Calculated properties

GdPb₃ (Pm3̄m) | PBEsol | largest spin polarisation along any direction of a current that phonons alone scatter: 0.00 % | size of the mean spin polarisation of a current that phonons alone scatter: 0.00 %
Y4Se3S (I4/mmm) | r2SCAN | volume: 23 Å³ per atom
NiGeO3 (R3c) | r²SCAN+U | formation energy: -1.6 eV per atom
Na₃O₄V (Pmn2₁) | r²SCANh (remark: without LO-TO splitting) | highest zone-center phonon frequency: 863 cm⁻¹
La2MnZrO6 (P21/c) | r²SCAN+U (remark: without scattering by spins) | lattice thermal conductivity along a at 300 K by the Boltzmann equation in r2SCAN+U: 3.00 W/(m K) | lattice thermal conductivity along b at 300 K by the Boltzmann equation in r2SCAN+U: 2.49 W/(m K) | lattice thermal conductivity along c at 300 K by the Boltzmann equation in r2SCAN+U: 2.78 W/(m K) | lattice thermal conductivity in its best direction at 300 K by the Boltzmann equation in r2SCAN+U: 3.03 W/(m K) | mean lattice thermal conductivity with one isotope of each element at 300 K by the Boltzmann equation in r2SCAN+U: 2.76 W/(m K)
CrSiSe3 (R-3) | Boltzmann equation in r²SCAN+rVV10 (remark: without scattering by spins) | ratio of the lattice thermal conductivity in r2SCAN with dispersion forces at 300 K in the best direction to that in the worst: 11.8 | lattice thermal conductivity in its worst direction at 300 K by the Boltzmann equation in r2SCAN: 2.15 W/(m K) | mean lattice thermal conductivity at 300 K by the Boltzmann equation in r2SCAN: 17.68 W/(m K)
AsMg₂N₃ (Cmc2₁), (0 0 1)-oriented surface | r²SCAN+rVV10 (remark: may be polar) | surface energy: 1.9 J/m²
Ac₃AlS₆ (Cmc2₁) | r²SCAN+rVV10 | net magnetic moment: 0.0 μB per atom
BeCa₂N₂ (P2₁/c) | r2SCAN | volume: 13 Å³ per atom
Ag₃Pd₆Sn (P2/m) | r2SCAN | bulk modulus: 149 GPa
GaInO₄Zn (R3m) | r²SCANh, of the electrons alone, at long wavelengths | birefringence: 0.017 | refractive index: 1.959
MgO (F-43m) | HSE06 | calculated least direct gap: 5.30 eV [experimental value: MgO (Fm-3m): band gap = 7.8 eV]
AlLa₂Pd₂ (Immm), (1 0 0)-oriented surface | r2SCAN | work function: 2.2 eV
Ag2MgGeO4 (Pc), temperature: 600, bands: hse06, carriers: electrons, doping: 19 | AMSET without the carriers' screening of phonons (r²SCAN's bands fitted to HSE06's, with spin-orbit coupling) | Seebeck coefficient with 10¹⁹ electrons per cm³ at 600 K by AMSET: -246 μV/K | peak power factor with electrons at 600 K by AMSET: 2.2 μW/(cm K²) | peak power factor with electrons at 600 K by AMSET along the best axis: 2.4 μW/(cm K²) | ratio of the best axis's peak power factor with electrons at 600 K by AMSET to the worst axis's at that doping: 1.2 | peak figure of merit with electrons at 600 K for an assumed lattice: 0.12
BeCdSb₄Si₂ (I4̄) | r2SCAN | lattice thermal conductivity in its best direction at 300 K by the Boltzmann equation in r2SCAN: 16.13 W/(m K)
Cu2GeSeS2 (Cc) | r2SCAN | net magnetic moment: 0.0 μB per atom
ScZrN2 (P4/mmm) | r2SCAN | volume: 12 Å³ per atom
chalcopyrite InLiTe₂ | r2SCAN | electronic permittivity: 6.43
Pa2Pd2Sn (Cmmm) | r2SCAN | largest atomic moment: 0.74 μB | magnetisation: 0.00 T | size of the spin polarisation at Fermi level: 0.00 % | lead of parallel spins over the best other order: -65 meV per magnetic atom
K2CdIn7 (P-4m2) | isotropic Eliashberg theory in r²SCAN | superconducting temperature by isotropic Eliashberg theory: 0.5 K
In₂Mn₂O₇ (Fd3̄m) | r²SCAN+rVV10 | volume: 10 Å³ per atom
Ag₄Al₆Ba (P6̄m2) | r2SCAN | net magnetic moment: 0.0 μB per atom
2H-TaSe2 (P63/mmc) | r2SCAN | least plasma energy over polarisations: 1.06 eV | ratio of the second-greatest to the greatest of the three principal plasma energies: 1 | share of sunlight that a flat surface absorbs: 70 % | transmittance of daylight through a film 10 nm thick: 65 % | plasmonic quality −ε1/ε2 at 633 nm: 0.00 | reflectance at 633 nm: 23 %
AlNd₃Te₆ (Cmc2₁) | HSE06+D3 | formation energy: -1.4 eV per atom
Al₂BeO₄ (Pnma) | r²SCAN+rVV10 | net magnetic moment: 0.0 μB per atom
AsInSe (Pbam) | HSE06 | volume: 30 Å³ per atom
CuGaSTe (Cc), (1 1 1̄)-oriented surface | r²SCAN+rVV10 | surface energy: 0.6 J/m²
Ir₃Si (I4/mcm) | PBEsol | bulk modulus: 329 GPa
NaZr3Te6 (P-3m1) | r2SCAN | density: 5.74 g/cm³ | energy above competing phases: 10 meV/atom | cohesive energy: 4.27 eV/atom | states at Fermi level: 0.35 per eV per atom
Mg₃NiO₄ (Pm3̄m) | r²SCAN+U | mean linear thermal expansion at 300 K in the full quasi-harmonic approximation by r2SCAN+U: 10.8 10⁻⁶/K | share of the positive part of the expansion at 300 K that modes with a negative Grüneisen parameter cancel, by r2SCAN+U: 0.00 %
rhombohedral Al4C3 (R-3m) | r²SCAN+rVV10 | lattice thermal conductivity along a at 300 K by the Boltzmann equation in r2SCAN: 29.52 W/(m K) | lattice thermal conductivity along b at 300 K by the Boltzmann equation in r2SCAN: 29.52 W/(m K) | lattice thermal conductivity along c at 300 K by the Boltzmann equation in r2SCAN: 28.82 W/(m K) | free path beyond which half of the heat is carried at 300 K by the Boltzmann equation in r2SCAN: 56.3 nm | mean lattice thermal conductivity with one isotope of each element at 300 K by the Boltzmann equation in r2SCAN: 29.34 W/(m K) | share of the heat-carrying phonons' scattering that is by four-phonon collisions at 300 K by the Boltzmann equation in r2SCAN: 3.9 %
AgAlCd₂Se₄ (I4̄2m) | PBEsol, with HSE06's band energies | acoustic phonons' share of the holes' resistance, to the nearest 5%: 5 % | momentum relaxation time of holes: 16 fs | hole mobility along c, where the crystal is tetragonal, trigonal or hexagonal: 38 cm²/(V s) | hole mobility from full matrix elements, along the best axis: 38 cm²/(V s) | size of the Seebeck coefficient with 10¹⁸ holes per cm³, by that model: 500 μV/K | holes' density-of-states mass on HSE06's bands: 1.55 mₑ